{"compound": "IrAgCu2", "space_group": "P4/mmm", "method": "r2SCAN+SOC", "near-Fermi-level density of states (DOS, window half-width ≈ 0.2 eV) [states/eV per atom]": 0.762, "mean magnitude of the group velocity on the Fermi surface [10⁵ m/s]": 3.654}
{"compound": "AgCdAlS3", "space_group": "Cm, No. 8", "method": "GGA-PBEsol", "bulk modulus B0 [GPa]": 68}
{"compound": "RhPt", "space_group": "Pmmn, No. 59", "method": "GGA-PBEsol", "λ": 0.445, "electronic MFP λe (T = 300 K) [nm]": 5.496}
{"compound": "Cu2SnTe3", "space_group": "Imm2, No. 44", "system": "(010) in-plane biaxial strain of +3%, no out-of-plane cell relaxation", "method": "AM05", "near-Fermi-level density of states (DOS, window half-width ≈ 0.2 eV) [states/eV per atom]": 0.178}
{"compound": "Y2Hf2GeSi", "space_group": "P4mm", "method": "r2SCAN meta-GGA", "cell volume per atom [Å³ per atom]": 22.6}
{"compound": "zinc-blende ZnSe", "space_group": "F-43m", "system": "+2.25% uniaxial strain along [110], other dimensions held", "method": "Stillinger-Weber (force field)", "E_strained − E_unstrained [meV per atom]": 3.786, "uniaxial stress σ (positive in tension) [GPa]": 2.423}
{"compound": "cubic Laves phase TiCo2", "system": "+2% equibiaxial strain in (110)", "method": "GGA-PBEsol", "cell volume per atom [Å³ per atom]": 12.0, "measured": "unstrained TiCo2 (Fd-3m): volume = 12.55 Å³/atom (diffraction)"}
{"compound": "Ga2AlPSb2", "space_group": "Imm2, No. 44", "method": "MGGAC", "calculated Eg^dir [eV]": 1.203}
{"compound": "PdSb2", "space_group": "Pnnm", "system": "-1.2% uniaxial strain along [010]", "method": "SCAN", "near-Fermi-level density of states (DOS, window half-width ≈ 0.2 eV) [states/eV per atom]": 0.346, "E_strained − E_unstrained [meV per atom]": 1.500, "uniaxial stress σ (positive in tension) [GPa]": -1.841}
{"compound": "BaNaMg2In2", "space_group": "P-3m1", "system": "on the lattice of BaCaMg2In2", "method": "LAK", "calculated band gap [eV]": 0.00}
{"compound": "ordered BaS0.5Se0.5", "space_group": "P4/mmm, No. 123", "method": "HSE06 hybrid DFT", "calculated band gap [eV]": 2.98}
{"compound": "CdAt2", "space_group": "P42/nmc, No. 137", "method": "optB86b-vdW", "remark": "without LO-TO splitting", "highest Γ-point phonon frequency [cm-1]": 150}
{"compound": "Ba2V3O9", "space_group": "P21, No. 4", "system": "uniaxial strain ε = +2.25% along [001]", "method": "PBEsol+DMFT", "calculated band gap [eV]": 0.58}
{"compound": "ordered LaAl0.5Ga0.5O3", "space_group": "R-3, No. 148", "method": "HSE06 hybrid DFT", "ρ_calc [g/cm^3]": 6.925, "average nearest-neighbour interatomic distance [Å]": 2.018, "lattice parameter a [Å]": 5.442, "c-axis lattice parameter [Å]": 13.20, "average bond length from Al to its 6 closest atoms [Å]": 1.904, "average bond length from Ga to its 6 closest atoms [Å]": 1.972}
{"compound": "rock-salt InN", "space_group": "Fm-3m", "system": "+0.5% uniaxial strain along [111]", "method": "PET-OMAD-S (machine-learned potential)", "cell volume per atom [Å³ per atom]": 12.6, "measured": "unstrained InN (P63mc): volume = 15.39 Å³/atom (diffraction)"}
{"compound": "RhPd5", "space_group": "P4/mmm, No. 123", "system": "-3% equibiaxial strain in (100)", "method": "rev-vdW-DF2", "cell volume per atom [Å³ per atom]": 14.4}
{"compound": "tetragonal lead titanium oxide", "space_group": "P4mm, No. 99", "system": "uniaxial strain ε = +1% along [100]", "method": "HSE06 hybrid DFT", "calculated band gap [eV]": 3.04}
{"compound": "CuP", "space_group": "Cmcm, No. 63", "system": "fixed RuP cell", "method": "GGA-PBEsol", "remark": "doubtful", "electron-phonon resistivity at 300 K [μΩ cm]": 32.8}
{"compound": "ordered In0.25Ga0.25Al0.5N", "space_group": "Cm, No. 8", "method": "r2SCAN meta-GGA", "formation enthalpy [eV per atom]": -0.96}
{"compound": "CsSr2O6I", "space_group": "R-3", "method": "PBEsol+D3(BJ)", "elastic-constant Debye temperature TD [K]": 285.0}
{"compound": "Ta2AlC MAX phase", "space_group": "P63/mmc, No. 194", "method": "r2SCAN meta-GGA", "lattice parameter a [Å]": 3.075, "c-axis lattice parameter [Å]": 13.93, "ρ_calc [g/cm^3]": 11.67, "average nearest-neighbour interatomic distance [Å]": 2.344, "measured": "a = 3.07, c = 13.8 Å (MAX phase), density = 11.82 g/cm³ (theoretical density from lattice parameters)"}
{"compound": "MnS2", "space_group": "R-3m", "system": "+1.2% biaxial strain in the (0001) plane", "method": "optB88-vdW", "near-Fermi-level density of states (DOS, window half-width ≈ 0.2 eV) [states/eV per atom]": 0.254, "mean magnitude of the group velocity on the Fermi surface [10⁵ m/s]": 1.817, "spin polarization P close to the Fermi level [%]": -21.89, "largest atomic spin magnetic moment [μB]": 2.893, "measured": "unstrained MnS2 (pyrite, Pa-3): ordered moment = 5 μB (for Mn)"}
{"compound": "ordered InP0.4Sb0.6", "space_group": "R3m, No. 160", "method": "PET-MAD-S 1.6 (machine-learned potential)", "modulus of rigidity (Hill average) [GPa]": 22.24, "Hill Young's modulus EH [GPa]": 58.00, "elastic constant C11 [GPa]": 81.47, "elastic constant C12 [GPa]": 32.72, "elastic constant C13 [GPa]": 30.59, "elastic constant C33 [GPa]": 93.85}
{"compound": "cubic strontium fluoride", "system": "relaxed from Pnma", "method": "HSE06+BSE", "remark": "doubtful: a label or description may not fit the structure that was computed", "refractive index at λ = 589 nm from the Bethe–Salpeter equation": 1.567, "measured": "refractive index = 1.438 (single crystal, at 589 nm, undoped, refractometer)"}
{"compound": "orthorhombic copper germanium selenide", "space_group": "Imm2, No. 44", "system": "-0.5% equibiaxial strain in (001)", "method": "AM05", "near-Fermi-level density of states (DOS, window half-width ≈ 0.2 eV) [states/eV per atom]": 0.144}
{"compound": "Ta2Co", "space_group": "I4/mcm, No. 140", "system": "-1% equibiaxial strain in (001)", "method": "r2SCAN meta-GGA", "near-Fermi-level density of states (DOS, window half-width ≈ 0.2 eV) [states/eV per atom]": 0.829, "E_strained − E_unstrained [meV per atom]": 4.587, "direction-averaged in-plane stress σip (positive for tension) [GPa]": -4.738}
{"compound": "CuCo3Pt2", "space_group": "P2/m, No. 10", "method": "GGA-PBEsol", "remark": "without LO-TO splitting", "highest Γ-point phonon frequency [cm-1]": 272}
{"compound": "ordered ZrS0.5SeTe0.5", "space_group": "Pm, No. 6", "method": "BEEF-vdW", "near-Fermi-level density of states (DOS, window half-width ≈ 0.2 eV) [states/eV per atom]": 0.099}
{"compound": "SbB3As4", "space_group": "P-4m2, No. 115", "method": "DFT-LDA", "near-Fermi-level density of states (DOS, window half-width ≈ 0.2 eV) [states/eV per atom]": 0.224}
{"compound": "Zr2N2Se", "space_group": "P63/mmc, No. 194", "system": "under an applied pressure of 4 GPa", "method": "DFT-LDA", "lowest optical-branch frequency at the BZ center (negative for an imaginary mode) [cm-1]": 81.99}
{"compound": "SrPdAuSi2", "space_group": "F222, No. 22", "method": "r2SCAN meta-GGA", "near-Fermi-level density of states (DOS, window half-width ≈ 0.4 eV) [states/eV per atom]": 0.414}
{"compound": "ordered MoAs0.5P0.5", "space_group": "Pmn21, No. 31", "method": "PET-MAD-S 1.6 (machine-learned potential)", "lowest optical-branch frequency at the BZ center (negative for an imaginary mode) [cm-1]": 143.6}